DFT results

monoclinic MoTa2W3 (P2/m, #10) was studied in HSE, where its calculated band gap Eg equals 0.00 eV.

Within HSE, KMg4SbBi2 (P4/mmm) is found to have a calculated band gap Eg of 1.16 eV.

monoclinic Al2S2ClBr (Cm, #8) (-1.2% isotropic strain within the (010) plane) was studied in rVV10, where its calculated band gap Eg equals 3.11 eV.

trigonal CaCd2P2 (P-3m1, #164) was studied in DSH, where its calculated band gap Eg equals 1.49 eV. Measurements on it find a band gap of 1.58 eV (powder, photoluminescence).

Ca4AsSe2Cl (I4/mmm) (on the lattice of Ca4AsS2Cl) was studied in r2SCAN+D3(BJ), where its calculated band gap Eg equals 1.54 eV.

Ba4SrTe5 (R-3m) (+1.2% uniaxial strain along [0001]) was studied in HSE, where its calculated band gap Eg equals 2.33 eV.

Within TM, Cd3ZnSTe3 (R3m) (-1.5% biaxial strain in the (11-20) plane) is found to have a calculated band gap Eg of 0.48 eV.

Within HISS, RuAl2 (Fddd) (-0.75% uniaxial strain along [010]) is found to have a calculated band gap Eg of 0.75 eV. In the lab, unstrained RuAl2 (Fddd) shows a band gap of 0.3 eV (polycrystal, 95% dense, Arrhenius fit of resistivity above 500 K).

Within HSE, hexagonal Sc4AlGaN2 (P-6m2, #187) is found to have a calculated band gap Eg of 0.00 eV.

tetragonal NaTaF6 (P42/mcm, #132) was studied in HISS+SOC, where its calculated band gap Eg equals 9.36 eV.

orthorhombic BaCdF4 (Cmc21, #36) was studied in AK13, where its calculated band gap Eg equals 6.12 eV.

Within mBJ, orthorhombic CdSiPSb (I212121, #24) is found to have a calculated band gap Eg of 1.13 eV.

Ag4S3O3 (P1) (-1% biaxial strain in the (100) plane) was studied in r2SCANh (remark: doubtful), where its calculated band gap Eg equals 0.84 eV.

trigonal YScAlN3 (P3m1, #156) (uniaxial [1-100] strain of -1.6%) was studied in SCAN0, where its calculated band gap Eg equals 2.30 eV.

monoclinic K3La3S3TeSe2 (Cm, #8) was studied in SCAN0, where its calculated band gap Eg equals 3.82 eV.

tetragonal WPd2Ag (P4/mmm, #123) was studied in LDA+SOC, where its calculated band gap Eg equals 0.00 eV.

tetragonal TiPd2 (I4/mmm, #139) (uniaxial ε_[001] = -3%, ε⊥ = 0) was studied in HSE, where its calculated band gap Eg equals 0.00 eV.

Within HISS, tetragonal Pt2Au (I4/mmm, #139) is found to have a calculated band gap Eg of 0.00 eV.

Within HSE, PdNiGe (P4/nmm) (+1.5% uniaxial strain along [110]) is found to have a calculated band gap Eg of 0.00 eV.

tetragonal TiRu (P4/mmm, #123) was studied in DFT-LDA, where its calculated band gap Eg equals 0.00 eV. Measurements on TiRu (B2, Pm-3m) find a band gap of 0 eV (a metal, no gap).

Within PBE0, KNaAg2C4N4 (P2/m) (at 6 GPa) is found to have a calculated band gap Eg of 4.43 eV.

tetragonal Nb5Ru (P4/mmm, #123) (uniaxial [100] strain of +1.6%) was studied in HSE, where its calculated band gap Eg equals 0.00 eV.

Within DFT-LDA, cubic LiAuTe (F-43m, #216) is found to have a calculated band gap Eg of 0.00 eV.

Within HSE, rhombohedral Nb2Ti2C3 (R3m, #160) is found to have a calculated band gap Eg of 0.00 eV.